Calculated properties

| crystal | space group | method | estimated energy of Ce³⁺'s lowest 4f-5d absorption [eV] |
|---|---|---|---|
| CaYSi<sub>4</sub>N<sub>7</sub> | P6<sub>3</sub>, No. 173 | PBEsol ΔSCF, scaled to measurement | 2.41 |
| orthorhombic YF3 | Pnma | PBEsol ΔSCF, scaled to measurement | 4.92 |
| rhombohedral YOF | - | PBEsol ΔSCF, scaled to measurement | 3.43 |